Computed values

With r2SCAN, we obtain for hexagonal titanium monoselenide (space group P6₃/mmc, No. 194) an average volume per atom of 17.3 Å^3/atom. As measured, TiSe (Pnma) has a volume of 17.56 Å³/atom (diffraction).
Calculations on CsFeF6 (space group Cmmm) with r2SCAN+U yield a D_calc of 3.72 g/cc and an E_compound − E_competing phases of 7 meV atom⁻¹.
Calculations on tetragonal Fe₂Nb₄O₁₁Sr₃ (space group P4/mmm, No. 123) with r2SCAN (remark: the magnetic order is undecided) yield a largest local moment of 2.13 μ_B, a μ_0M_s of 0.00 T, an absolute spin polarisation at the Fermi level of 0.00 % and a magnetic energy difference ΔE = E_other − EFM (lowest-energy other order) of -1 meV per magnetic atom.
With strained cells' stresses (r2SCAN+rVV10), we obtain for monoclinic AsAu₂SbTe₂ (space group Cc, No. 9) (temperature: 600, bands: hse06, carriers: electrons, doping: 19) a longitudinal elastic stiffness given to AMSET of 68 GPa.
With r2SCAN, we obtain for LiCuS2 (space group Pnnm) a shear modulus G of 24 GPa and a Young's modulus of 61 GPa.
Calculations on the (11-23) surface of V3ON (space group R-3) with r2SCAN yield a WF of 4.10 eV.
Calculations on tetragonal InLa₂O₂ (space group I4/mmm, No. 139) with Boltzmann equation in r2SCAN yield a mean relative phonon linewidth at 300 K (r2SCAN) of 2.6 %.
With HSE06, we obtain for orthorhombic mercuric sulfate (space group Pmn2₁, No. 31) a computed direct gap Eg^dir of 3.81 eV and a computed energy gap including spin-orbit interaction of 3.18 eV. Experiment gives HgSO4 (Pmn21) a band gap of 4.13 eV (298 K, UV-Vis-NIR transmittance).